First-principles data

We ran DFT-PBEsol on orthorhombic Al2AsSb (Aem2) and found that its computed lowest direct band-gap energy E_dir is 0.972 eV. We ran DFT-HSE06 on tetragonal LiBaTeF (P4/nmm) and found that its computed lowest direct band-gap energy E_dir is 3.384 eV. When hexagonal In2CN2O2 (P63/mmc) is calculated with DFT-HSE06, the computed lowest direct band-gap energy E_dir is 3.418 eV. When rhombohedral Sc2InGaO6 (R3) (uniaxial ε_[11-20] = +1.5%, ε_⊥ = 0) is calculated with DFT-HSE06, the computed lowest direct band-gap energy E_dir is 4.758 eV. We ran r2SCAN0 on orthorhombic KAgO2 (Cmcm) and found that its computed lowest direct band-gap energy E_dir is 3.963 eV. When rhombohedral Ag2TiWO6 (R3) is calculated with DFT (LDA), the computed lowest direct band-gap energy E_dir is 1.908 eV. We ran DFT-PBEsol on In3Al2Sb3As2 (Cm) (-1% biaxial strain in the (001) plane) (remark: doubtful: the gap is so narrow that the bands may be crossed or inverted) and found that its computed lowest direct band-gap energy E_dir is 0.093 eV. When monoclinic BaMg2Hg3O6 (C2/m) is calculated with evGW0@PBEsol, the computed lowest direct band-gap energy E_dir is 3.498 eV. We ran DFT-HSE06 on tetragonal CsTl2NbSe4 (I-42m) (in the CsTl2NbS4 lattice) and found that its computed lowest direct band-gap energy E_dir is 2.713 eV. We ran GLLB-SC on CsGeTaS5 (P-1) (+3.6% biaxial strain in the (001) plane) and found that its computed lowest direct band-gap energy E_dir is 2.367 eV. We ran DFT-r2SCAN on hexagonal W2Se3Te (P-6m2) and found that its computed lowest direct band-gap energy E_dir is 0.846 eV. When orthorhombic BaGa4O7 (Pmn21) ((001)-plane biaxial strain: +1%, cell clamped out of plane) is calculated with DFT-HSE06, the computed lowest direct band-gap energy E_dir is 4.632 eV. When C4H10Se (P1) (+1.5% biaxial strain in the (010) plane) is calculated with HSE06+D3, the computed lowest direct band-gap energy E_dir is 4.826 eV, the harmonic mean of the directional hole effective masses is 4.029 m_e, the total energy per atom referenced to zero strain is 0.147 meV atom⁻¹ and the avg. in-plane stress (+ = tension) is 0.048 GPa. We ran GW (G0W0 from r2SCAN) on monoclinic Sn3Si3N8 (C2) ([001] axis strained uniaxially by +0.5%) and found that its computed lowest direct band-gap energy E_dir is 3.019 eV. We ran DFT-PBEsol on CsCl-type calcium selenide and found that its computed lowest direct band-gap energy E_dir is 0.615 eV. In experiments on CaSe (Fm-3m), the smallest direct gap is 4.9 eV. When α-tellurium dioxide is calculated with DFT-PBEsol, the computed lowest direct band-gap energy E_dir is 2.926 eV. Measurements on it find a smallest direct gap of 3.79 eV (alpha-TeO2 (paratellurite), powder, diffuse reflectance spectroscopy). When monoclinic ZrPt2S6 (C2/m) ([010] axis strained uniaxially by -1%) is calculated with HSE06+D3, the computed lowest direct band-gap energy E_dir is 1.960 eV, the total energy per atom referenced to zero strain is 1.126 meV atom⁻¹ and the uniaxial stress (tension positive) is -1.724 GPa. When monoclinic C6H4BClF3AsO2 (C2/c) is calculated with HSE06+D3, the computed lowest direct band-gap energy E_dir is 3.843 eV and the harmonic mean of the directional hole effective masses is 4.132 m_e. When monoclinic Na5AuCl4 (C2/m) is calculated with HSE03, the computed lowest direct band-gap energy E_dir is 3.119 eV. We ran DFT-PBEsol on triclinic Lu3CuO6 (P-1) ([010] axis strained uniaxially by +1.5%) and found that its computed lowest direct band-gap energy E_dir is 0.716 eV. When rhombohedral GaSCl (R3m) is calculated with HSE06+D3, the computed lowest direct band-gap energy E_dir is 3.930 eV, the VRH shear modulus G is 13.60 GPa, the isotropic Young's modulus in the Voigt–Reuss–Hill (VRH) scheme is 34.27 GPa, the second-order elastic constant C11 is 92.73 GPa, the second-order elastic constant C12 is 25.67 GPa and the second-order elastic constant C13 is 3.97 GPa. We ran rVV10 on Se (Cmme) (remark: doubtful: it relaxed to a cell whose proportions differ from the given one's by over 8%) and found that its computed lowest direct band-gap energy E_dir is 0.126 eV. When Se (P3221) is measured, the smallest direct gap is 1.95 eV (at an unstated temperature). We ran DFT-PBEsol on rhombohedral Sc6TeO12 (R-3) (at 12 GPa) and found that its computed lowest direct band-gap energy E_dir is 3.754 eV. We ran DD-r2SCANH+SOC on hexagonal ScInS2 (P63/mmc) ((10-10) plane strained biaxially by -1%) and found that its computed lowest direct band-gap energy E_dir is 2.147 eV. When trigonal Li2Ti7Nb6O30 (P3) is calculated with DD-PBE0, the computed lowest direct band-gap energy E_dir is 4.047 eV. We ran HSE12+SOC on orthorhombic Fr3RbAu4 (Pmmm) and found that its computed lowest direct band-gap energy E_dir is 0.972 eV. We ran DFT-HSE06 on orthorhombic In3Ga2P2As3 (Imm2) ((010) plane strained biaxially by -3.6%) and found that its computed lowest direct band-gap energy E_dir is 1.010 eV, its total energy per atom referenced to zero strain is 30.27 meV atom⁻¹ and its avg. in-plane stress (+ = tension) is -5.327 GPa. When reidite (zirconium silicate) (I41/a) is calculated with DFT-PBEsol, the computed lowest direct band-gap energy E_dir is 4.320 eV. When trigonal SiBi4Se7 (P-3m1) is calculated with SCAN0, the computed lowest direct band-gap energy E_dir is 1.494 eV. When trigonal HfTi2S4Se2 (P-3m1) (in the HfZr2S4Se2 lattice) is calculated with HSE06+D3(BJ), the computed lowest direct band-gap energy E_dir is 1.076 eV and the median optical transition energy is 3.528 eV. When triclinic Zn3CdGa2N2O4 (P1) is calculated with DD-r2SCANH, the computed lowest direct band-gap energy E_dir is 2.410 eV. When orthorhombic PbPtO3 (Cmcm) is calculated with DFT-HSE06, the computed lowest direct band-gap energy E_dir is 1.831 eV.